Simulation summary

Compound; Space group; Case; Theory; Remark; Result; lab value
Pb4Sn3S7; Imm2; -3% uniaxial strain along [100]; r2SCAN; -; average volume per atom 25 Å3/atom; -
MnC4N6; P42/mnm; -; DD-RSH-CAM; not the ground state; calculated E_gap 7.1 eV; -
trigonal Cu₂AgIr₃; P3m1, #156; biaxial ε_∥ = -0.5%, (10-10) plane; r2SCAN; -; "density of states within about 0.2 eV of the Fermi energy 0.794 states/eV per atom; ΔE vs. the undeformed cell 0.985 meV atom⁻¹; avg. in-plane stress (+ = tension) -2.080 GPa"; -
monoclinic In₂Ni₂Eu; C2/m, #12; -; r2SCAN; -; "density of states within about 0.2 eV of the Fermi energy 1.006 states/eV per atom; electron spin polarization in an energy window around E_F 42.82 %; shear modulus (VRH average) 28.70 GPa; Hill-averaged Young's modulus 75.89 GPa; maximum atom-resolved spin moment 6.802 μB; Hill-averaged Poisson ratio 0.322"; -
NaCl-type SrO; -; biaxial ε_∥ = +1%, (110) plane; PBEsol; doubtful; average electron effective mass 0.51 mₑ; unstrained SrO (Fm-3m): electron mass = 0.77 m_e (polaron, Hall mobility)
LaInCuTeSe2; Pm; -; PET-OMAD-S (machine-learned potential); without LO-TO splitting; maximum zone-center phonon frequency (no LO-TO splitting) 189 1/cm; -
tetragonal ZnMgCaSi₂; I-4m2, #119; -; mBEEF; -; average volume per atom 20 Å3/atom; -
elpasolite GaKCs₂F₆; -; -; HSE06; -; calculated direct gap E_g,dir 8.489 eV; -
orthorhombic B₅Al₃PSb₇; Pmm2, #25; ε = -2.4% along [100], all other strain components zero; PBEsol; -; "density of states within about 0.4 eV of the Fermi energy 0.124 states/eV per atom; ΔE vs. the undeformed cell 4.808 meV atom⁻¹; σ_uniaxial (tensile > 0) -3.255 GPa"; -
B2 RuTi; -; uniaxial strain ∥ [111]: -0.75%; r2SCAN; -; "length of lattice vector a 3.067 Å; crystallographic density D_x 8.571 g/cm3; ⟨d_NN⟩ 2.639 Å; min. Ru–1NN distance 2.639 Å; maximum distance from Ru to its first-shell neighbors 2.662 Å; average strain perpendicular to the loading direction 0.245 %"; unstrained RuTi (Pm-3m): a = 3.06 Å
tetragonal Ge₃C₂; I-4m2, #119; pressurized to 2 GPa; GFN1-xTB (tight binding); -; density of states within about 0.2 eV of the Fermi energy 0.317 states/eV per atom; -
Mo2Ru7Co; P3m1; -; HSEsol; -; net spin moment 0.2 Bohr magnetons per atom; -
YLiO2; P63/mmc; -; PBEsol+U; -; direction-averaged hole mass m_h (harmonic mean) 1.293 mₑ; -
cubic MnTe₂; Fd-3m, #227; -; r2SCAN+rVV10; doubtful: differences from other cells or methods may come from unequal k-meshes, smearings or other settings; electron spin polarization in an energy window around E_F 60.06 %; -
orthorhombic PtSr₂O₄; Cmmm, #65; -; LDA; doubtful: it includes the strain energy of another functional's geometry; formation energy from the elements -2.2 eV/atom; -
trigonal Al₂BiLaO₆; P-3m1, #164; -; WC; -; average electron effective mass 0.45 mₑ; -